First-principles data

TiMoSi2C4 [P3m1], at 4 GPa by r2SCAN → unit cell dimension a 3.144 angstrom, lattice parameter c 10.72 angstrom, mass density 4.488 g/cm3, avg. NN distance rNN 1.915 angstrom, shortest Ti–neighbor distance in the first coordination shell 1.958 angstrom, first-shell Ti bond distance (max.) 2.117 angstrom
sodium yttrium oxide (NaYO2) [P63/mmc, no. 194] by r2SCAN+SOC → atomic volume 14 Å³/atom [experiment: NaYO2 (C2/c): volume 13.62 Å³/atom (diffraction)]
Al4CN2O [I-42m, no. 121], under 9 GPa pressure by PET-OMAD-S (machine-learned potential) → mean κ_lat (T = 300 K) 120.8 W/mK, κL (⊥ c, 300 K) 123.0 W/mK, κL along the c axis at room temperature 116.4 W/mK, directionally averaged lattice thermal conductivity at room temperature without isotope scattering 121.0 W/mK
Li2ClBr [P-4m2, no. 115] by DD-r2SCANH → computed band gap 8.4 eV